Simulation summary

| crystal | symmetry | system | theory | remark | result | lab value |
|---|---|---|---|---|---|---|
| skippenite (Bi₂Se₂Te) | - | nanosheet, 2 layers | PBE+D3(BJ) | - | IP 5.51 eV | - |
| VTaC₂ | P4/mmm | Ti_{Ta} center, 1 in 8 | r²SCAN | - | lattice parameter along the a axis 3.060 Å; unit-cell edge length c 4.315 Å; mean distance between the dopant and its 6 nearest neighbours 2.140 Å; relative variation of the volume per atom -0.743 % | - |
| RuIrO₄ | P4̄2₁m | neutral Ru_{Ir} center, 24-atom cell, from the pure elements | SevenNet-l3i5 (machine-learned potential) | - | formation energy E_f -0.55 eV | - |
| Sc₂Se₂Te | - | neutral V_{Se} center (6-fold site) in a sheet, 35-atom cell, from the pure elements | GGA-PBE | - | formation energy E_f 3.88 eV | - |
| Cu₂GaAlO₄ (001) | Pnnm | 5.8 Å film | SevenNet-0 (machine-learned potential) | - | specific surface energy 0.92 J m-2 | - |
| Ge2SSe | Pmc21 | sheet, 2 layers | optB88-vdW | - | calculated smallest valence-to-conduction band gap at the same k-point 1.454 eV | bulk Ge2SSe (alloy, Pnma): smallest direct gap 1.38 eV (polarised absorption and photoreflectance) |
| InSb-I (110) | - | 9.4 Å film | GGA-PBE | - | conduction band minimum below the vacuum level 3.87 eV | electron affinity 4.59 eV (single crystal, (110) face, photoelectric threshold minus gap) |
| AlGaN₂ (112̄0) | P3m1 | 4.8 Å film | HSE06@PBE | - | calculated energy band gap 2.72 eV | - |
| Li₄Mg | C2/m | - | GGA-PBE | doubtful: it includes the strain energy of another functional's geometry | enthalpy of formation -0.02 eV/atom | - |
| GeSiO4 | Cmmm | (010) surface, 6.1 Å film | GGA-PBE | - | specific surface energy 0.72 J m-2 | - |
| 2H-WSSe | P6₃mc | nanosheet, 1 layer | GLLB-SC | - | m_e* 0.35 mₑ | - |
| AgCuI₂ | P2₁/m | nanosheet, 1 layer | PBE+D3(BJ) | - | energy of cleavage 0.34 J m-2 | - |
| Ti₂MoSi₆ (001) | C222 | 6.5 Å film | GGA-PBEsol | - | specific surface energy 2.18 J m-2 | - |
| ZrTaB₂ | R3̄m | - | GGA-PBE | - | bulk elastic modulus 203 GPa | - |
| AlBNP | P3m1 | Ga_{Al} center, 1 in 9 | PBE+D3(BJ) | - | substitution energy 1.53 eV | - |
| HfTiSi2 | Pmn21 | Ge substituting for Si (next to 3 Hf, 2 Si and 4 Ti), 1 in 16 | GGA-PBEsol | - | average DOS within approximately ±0.4 eV of the Fermi level 0.346 states/eV per atom | - |
| 3C-SiC | F4̄3m | neutral Si_{C} center, 54-atom cell | HSE06@PBE | - | calculated largest eigenvalue gap in the neighborhood of the Fermi level 1.496 eV; calculated energy of the lowest unoccupied state relative to the highest occupied state 1.496 eV | undoped SiC (3C, F-43m): band gap 2.2 eV (bulk) |
| Ga₂SeS | - | neutral S_{Se} center in a sheet, 36-atom cell | HSE06@PBE | doubtful | conduction band minimum below the vacuum level 3.23 eV | - |
| Ti₂RuCu | P4/mmm | - | r²SCAN | - | mean atomic volume 14.4 A^3/atom | - |
| W₂CSi (112̄0) | P6̄m2 | 10.4 Å film | GGA-PBEsol | - | electron work function 4.56 eV | - |
| BiS₂ (001) | C2/m | 4.4 Å film | TPSS | - | conduction band minimum below the vacuum level 3.90 eV | - |
| delta-WN | P6̄m2 | - | LDA | - | mean atomic volume 9.8 A^3/atom | volume 10.23 Å³/atom (diffraction) |
| Mn₄Se₃Te | Amm2 | nanosheet, 2 layers | PBE+D3(BJ) | - | energy of cleavage 0.52 J m-2 | - |
| FeCl2 | R-3m | sheet, 2 layers | rev-vdW-DF2 | - | energy of cleavage 0.24 J m-2 | - |
| wurtzite InN (101̄0) | - | 9.1 Å film | GGA-PBE | - | conduction band minimum below the vacuum level 4.67 eV | InN (P63mc): electron affinity 5.8 eV (approximate) |
| SnSiO4 | Cmmm | neutral Sn-on-Si antisite, under +1.5% of biaxial strain in the (010) plane ({110} on the underlying tetragonal axes), 24-atom cell, from the pure elements | GGA-PBEsol | doubtful | formation energy E_f 2.70 eV | - |
| AgAl | R3̄m | neutral Agᵢ center, 32-atom cell, Ag-rich | LDA | - | formation energy E_f 2.47 eV | - |
| Ga4TeS3 | P3m1 | - | r2SCAN+D4 | - | calculated energy band gap 0.50 eV | - |
| ScSn₃ | P6₃/mmc | Lu_{Sc} center, 16.7% Lu | r²SCAN | - | lattice parameter along the a axis 6.307 Å; unit-cell edge length c 5.757 Å; mean distance between the dopant and its 12 nearest neighbours 3.301 Å; relative variation of the volume per atom 0.668 % | - |
| RuCo₃GeSi₃ | R3 | Pt_{Ru} center, 1 in 4 | GGA-PBE | doubtful | average DOS within approximately ±0.4 eV of the Fermi level 0.471 states/eV per atom; spin polarisation near the Fermi level -14.23 % | - |
| HgSO₄ (100) | Pmn2₁ | 9.8 Å film | r²SCAN | - | conduction band minimum below the vacuum level 6.01 eV | - |
| GeSb₂Te₄ | R3m | - | rev-vdW-DF2 | - | lattice parameter along the a axis 4.276 Å; unit-cell edge length c 41.32 Å; mass density 6.292 g/cm^3; mean nearest-neighbour distance 2.985 Å; average spacing between adjacent layers 13.77 Å | GeSb2Te4 (stable, layered, R-3m): density 6.467 g/cm³ (calculated from lattice parameters) |